First-principles data

Within DFT-LDA, Ge$_{2}$Ga$_{2}$O$_{5}$ (space group P$\bar{3}$m1) is found to have a mean atomic volume of 11.3 A^3/atom.

Within DFT (PBE), TiAl (space group P-6m2) (-1% biaxial strain in the (0001) plane) is found to have a mean atomic volume of 16.5 A^3/atom.

Within MACE-MPA-0 (machine-learned potential), rhombohedral LaAlO3 (space group R-3c) (+1.5% uniaxial strain along [11-20]) is found to have a mean atomic volume of 11.3 A^3/atom. In the lab, unstrained LaAlO3 (R-3c) shows a volume of 11.05 Å³/atom (diffraction).

Within rigid-ion Morse (force field), zinc-blende ZnO is found to have a mean atomic volume of 11.7 A^3/atom. In the lab, ZnO (P63mc) shows a volume of 11.90 Å³/atom (293 K, diffraction).

Within DFT (PBE), InGaSc2N4 (space group P-42m) is found to have a mean atomic volume of 14.2 A^3/atom.

Ni2GeSi (space group Pmc21) was studied in PET-OMat-S (machine-learned potential), where its mean atomic volume equals 12.9 A^3/atom.

Within PET-MAD-S 1.6 (machine-learned potential), Y$_{2}$O$_{3}$ (space group R$\bar{3}$c) is found to have a mean atomic volume of 14.6 A^3/atom. In experiments on Y2O3 (Ia-3), the volume is 14.81 Å³/atom (diffraction).

TiNb$_{4}$CN$_{4}$ (space group R3m) (at p = 5 GPa) was studied in DFT (PBE), where its mean atomic volume equals 10.5 A^3/atom.